We ran GGA-PBE on ordered CdS0.5Se0.5 in P3m1, #156 and found that its ΔEf is -0.62 eV per atom.
When AgCu5Sb2 (silver copper antimonide) in Amm2, #38 is calculated with RPBE (remark: doubtful: it includes the strain energy of another functional's geometry), the ΔEf is 0.09 eV per atom.
When ordered Hf0.375Zr0.625Si in Pm, #6 is calculated with PET-MAD-S 1.6 (machine-learned potential), the ΔEf is -0.94 eV per atom.
When Tl3AsSe3 in R3m is calculated with GGA-PBEsol, the ΔEf is -0.26 eV per atom.
We ran DFT-LDA on ordered PbSe0.5Te0.5 in R-3m, #166 (remark: doubtful: it includes the strain energy of another functional's geometry) and found that its ΔEf is -0.44 eV per atom.
When KYCdN2 (potassium yttrium cadmium nitride) in P-4m2, #115 is calculated with PET-MAD-S 1.6 (machine-learned potential), the ΔEf is -0.49 eV per atom.
We ran DFT-LDA on YGaAl2O6 (yttrium gallium aluminum oxide) in R32, #155 (R32 ordered phase, 0% dissimilar pairs) (remark: doubtful: it includes the strain energy of another functional's geometry) and found that its ΔEf is -3.09 eV per atom.
When ordered RbCuCl1.5Br1.5 in Cm, #8 is calculated with GGA-PBEsol, the ΔEf is -1.07 eV per atom.
When SrSnPCl in R3m is calculated with revTPSS (remark: doubtful: it includes the strain energy of another functional's geometry), the ΔEf is -1.23 eV per atom.
When Ta3Cr3Ga2 intermetallic in Pmm2, #25 is calculated with optB88-vdW (remark: doubtful: it includes the strain energy of another functional's geometry), the ΔEf is 0.05 eV per atom.
When sodium magnesium fluoride in Pnma, #62 is calculated with PET-MAD-S 1.6 (machine-learned potential), the ΔEf is -3.54 eV per atom. In the lab, it shows a formation enthalpy of -1702 kJ/mol (powder, 298 K, precipitation calorimetry).
We ran MACE-MPA-0 (machine-learned potential) on ordered Sn0.25Ge0.25Si0.5O2 in Imm2, #44 and found that its ΔEf is -2.20 eV per atom.
When ordered GeZr0.5Hf0.5O3 in Pmm2, #25 is calculated with r2SCAN meta-GGA (remark: doubtful: it includes the strain energy of another functional's geometry), the ΔEf is -2.40 eV per atom.
We ran r2SCAN meta-GGA on Sr2TiPbO6 (strontium titanium lead oxide) in P4/mmm, #123 (remark: doubtful: it includes the strain energy of another functional's geometry) and found that its ΔEf is -2.62 eV per atom.
When tantalum pentoxide in Cm, #8 is calculated with SevenNet-l3i5+D3(BJ) (machine-learned potential), the ΔEf is -2.78 eV per atom. Experimentally, Ta2O5 (phase not stated) has a formation enthalpy of -488.8 kcal/mol (298 K, combustion calorimetry).
We ran MACE-MPA-0 (machine-learned potential) on GeSiCSn in P3m1, #156 and found that its ΔEf is 0.42 eV per atom.